First-principles data

formula  space group  case  experiment  functional  computed bandgap [eV]
CdP₄  P2₁/c, no. 14  [001] axis strained uniaxially by +0.75%  unstrained CdP4 (P21/c): band gap 0.91 eV  DFT (PBE)  0.3
InAlN2  P-4m2  on the lattice of GaAlN2  Al0.5In0.5N (alloy, wurtzite, P63mc): optical gap 2.56 eV (film, sputtered on sapphire, degenerate n-type 10^20-10^21 cm-3, Burstein-Moss shifted)  GW (G₀W₀@PBE)  3.0